DFT results

According to revPBE0, triclinic ZnGe$_{2}$O$_{5}$ in #2 has a theoretical smallest direct gap of 4.972 eV. At the DFT (PBEsol) level, Mg6TiO8 in Fm-3m (+2% uniaxial strain along [001]) shows a theoretical smallest direct gap of 3.697 eV. At the hybrid DFT (HSE06) level, rhombohedral Ge$_{4}$Sb$_{2}$S$_{7}$ in #166 (uniaxial strain ε = -1% along [1$\bar{1}$00]) shows a theoretical smallest direct gap of 0.553 eV. At the DFT (r2SCAN) level, tetragonal CuMn$_{2}$InTe$_{4}$ in #121 shows a theoretical smallest direct gap of 1.281 eV. At the evGW0@r2SCAN level, orthorhombic RbSr$_{2}$BiO$_{5}$ in #71 shows a theoretical smallest direct gap of 3.583 eV. At the HSE06+D3(BJ) level, triclinic C$_{4}$H$_{20}$B$_{4}$F$_{2}$N$_{2}$O$_{6}$ in #2 (at p = 3 GPa) shows a theoretical smallest direct gap of 5.401 eV, a shear modulus (Hill average) of 8.67 GPa, a Young's modulus (Hill average) of 23.54 GPa and a Poisson's ratio (Hill average) of 0.358. At the rSCAN level, wurtzite CdTe in #186 shows a theoretical smallest direct gap of 1.148 eV. Experiment gives CdTe (P63mc) a band gap of 1.47 eV (film, UV-Vis absorption). At the hybrid DFT (HSE06) level, hexagonal MgY$_{2}$SnO$_{6}$ in #187 shows a theoretical smallest direct gap of 2.547 eV. According to DFT (PBEsol), K₂NaLaF₆ in I4/m (under biaxial strain of -1.5% in the (001) plane) has a theoretical smallest direct gap of 6.353 eV. At the M06-2X level, trigonal Ca$_{3}$Ga$_{3}$Si$_{2}$SbO$_{14}$ in #150 shows a theoretical smallest direct gap of 8.855 eV. At the WC level, tetragonal ZnO in #87 shows a theoretical smallest direct gap of 1.257 eV. Measurements on ZnO (P63mc) find a band gap of 3.2 eV (bulk). At the GW (G0W0 from HSE06) level, rhombohedral Sc$_{2}$Y$_{2}$GaN$_{5}$ in #166 shows a theoretical smallest direct gap of 2.061 eV. According to TPSSh, tetragonal ordered Cs$_{0.5}$K$_{0.5}$HI$_{2}$ in #97 has a theoretical smallest direct gap of 4.663 eV. At the DFT (r2SCAN) level, monoclinic GaSiTe$_{3}$ in #12 shows a theoretical smallest direct gap of 0.493 eV. At the r2SCAN0 level, WO3 in Pm-3m (+1.5% shear strain between [110] and [001]) shows a theoretical smallest direct gap of 3.767 eV. When unstrained WO3 (P21/c) is measured, the smallest direct gap is 3.5 eV (direct optical gap, photoelectrochemical). At the HSE06+D3 level, monoclinic ordered GaTe$_{0.5}$Se$_{0.25}$S$_{0.25}$ in #6 (uniaxial strain ∥ [010]: +2%, transverse dimensions constant) shows a theoretical smallest direct gap of 1.025 eV, an energy relative to the unstrained cell of 2.594 meV/atom and a uniaxial stress, positive in tension of 1.631 GPa.